Hf₂GeSiO₈ (space group I4̄) by PBEsol => density 8.184 g/cm³, mean distance to the nearest neighbour 1.786 Å, lattice constant a 4.779 Å, lattice constant c 10.41 Å, mean distance from the Hf site to its 8 nearest neighbours 2.178 Å
GeSc₂Se₂Te₂ (space group I4̄m2), +2% biaxial strain in the (001) plane, other dimensions held by r²SCAN => calculated band gap 0.76 eV
CoNiGeSi (space group P2₁), -1.5% biaxial strain in the (010) plane by PBEsol => density of states within about 0.2 eV of the Fermi level 0.450 states/eV per atom, energy relative to the unstrained cell 5.046 meV/atom, mean in-plane stress, positive in tension -4.604 GPa
Cd₂ZnCl₆ (space group C2/m), +1.6% biaxial strain in the (010) plane, other dimensions held by GLLB-SC (remark: doubtful) => hole mass (harmonic mean over directions) 2.287 m_e
GaAlSb2 (space group Cm) by MACE-MPA-0+D3(BJ) (machine-learned potential) => shear modulus (Hill average) 25.98 GPa, Young's modulus (Hill average) 67.78 GPa, Poisson's ratio (Hill average) 0.305, Vickers hardness (empirical estimate) 3.922 GPa, longitudinal speed of sound in a polycrystal 4.339 km/s, transverse speed of sound in a polycrystal 2.300 km/s [experimental value: Al0.5Ga0.5Sb (alloy, F-43m): Knoop hardness = 335 kgf/mm², or 3.29 GPa (polycrystal)]
TiVSi₄ (space group Amm2), +2.4% biaxial strain in the (001) plane by PBEsol => density of states within about 0.2 eV of the Fermi level 0.527 states/eV per atom, energy relative to the unstrained cell 15.71 meV/atom, mean in-plane stress, positive in tension 7.813 GPa
Ir₂Ni₂SiGe (space group P3m1) by PET-OMat-S (machine-learned potential) (remark: without LO-TO splitting) => top optical phonon 282 cm⁻¹
TaAl3 (space group Pm-3m) by SevenNet-0 (machine-learned potential) => lowest optical phonon at the zone centre (negative if imaginary) 161.6 cm⁻¹
TiSi₅C₆ (space group P3m1) by SevenNet-0 (machine-learned potential) => volume 10.9 Å³ per atom
CrI₂ (space group P2₁), +3% biaxial strain in the (010) plane by PBE+D3(BJ) => largest spin moment on one atom 3.637 μB, energy relative to the unstrained cell 8.685 meV/atom, mean in-plane stress, positive in tension 1.460 GPa [experimental value: unstrained CrI2 (Cmc21): ordered moment = 2.95 μB (for Cr, 8 K, time-of-flight neutron powder diffraction)]
CsKH₆SnO₆ (space group R3), +2% biaxial strain in the (0001) plane by PBE => calculated smallest direct gap 3.430 eV
K₂FI (space group P4/mmm), at 1 GPa by PBE => volume 28.1 Å³ per atom
PdPtAu₂ (space group P6̄m2) by PBE => calculated band gap 0.00 eV
PbZn₅S₆ (space group P3m1), on the lattice of CdZn5S6 by PBE => mean distance to the nearest neighbour 2.360 Å, mean distance from the Pb site to its 4 nearest neighbours 2.762 Å
In6GaAlN8 (space group Pm), at 9 GPa by PET-MAD-S 1.6 (machine-learned potential) => volume 13.6 Å³ per atom
SnGe₃Se₃Te (space group Pm) by rev-vdW-DF2 => shortest distance from Te to its first shell of neighbours 2.777 Å, longest distance from Te to its first shell of neighbours 2.840 Å
Tl₂VCS (space group P6̄m2), spins ferromagnetic by SCAN (remark: doubtful) => net moment 0.20 μB per atom
MgCdS₂ (space group R3m), +1% biaxial strain in the (0001) plane by PBE => hole mass (harmonic mean over directions) 0.475 m_e, energy relative to the unstrained cell 1.414 meV/atom, mean in-plane stress, positive in tension 0.978 GPa
CdGeCS (space group Pmm2) by r²SCAN => volume 17.8 Å³ per atom
InGa₂N₃ (space group R3), -2.4% biaxial strain in the (0001) plane by PBE => volume 12.7 Å³ per atom
MgCdSTe (space group R3m), -1% biaxial strain in the (11-20) plane by PBE0@PBE => calculated band gap 2.13 eV
Pb2MgS2Se (space group P-3m1) by r2SCAN+rVV10 => calculated smallest direct gap 1.179 eV
calcite-type CrBO₃ by PBE+U => volume 9.1 Å³ per atom [experimental value: volume = 8.59 Å³/atom (diffraction)]
In₃NPAs (space group P3m1) by revPBE => density of states within about 0.2 eV of the Fermi level 0.129 states/eV per atom, shear modulus (Hill average) 25.04 GPa, Young's modulus (Hill average) 65.65 GPa, elastic constant C11 91.45 GPa, elastic constant C12 42.06 GPa, elastic constant C13 34.56 GPa
rocksalt ScS (space group Fm3̄m), +1% biaxial strain in the (001) plane by PBEsol => lowest optical phonon at the zone centre (negative if imaginary) 304.8 cm⁻¹
low cristobalite (SiO₂) by r2SCAN+SOC => volume 14.3 Å³ per atom [experimental value: volume = 14.27 Å³/atom (296 K, diffraction)]
LiVF₄ (space group I4₁md) by PBEsol => lattice constant a 6.508 Å, lattice constant c 6.064 Å, density 3.462 g/cm³, mean distance to the nearest neighbour 1.918 Å
rocksalt NbN by r²SCAN (remark: doubtful) => density of states at the Fermi level 0.412 states/eV per atom
Mg₂Zn₃O₅ (space group Imm2) by PBEsol => volume 11.9 Å³ per atom
Cd₂SeTe (space group P3m1) by PBE => energy of formation -0.53 eV per atom
LaAlLu₂O₆ (space group Amm2) by PBE => density 7.752 g/cm³, mean distance to the nearest neighbour 2.105 Å, lattice constant a 3.556 Å, lattice constant b 8.910 Å, lattice constant c 8.273 Å, mean distance from the Al site to its 7 nearest neighbours 2.387 Å
VWSSe₃ (space group P3m1), on the lattice of NbWSSe3 by PBEsol => net moment 0.13 μB per atom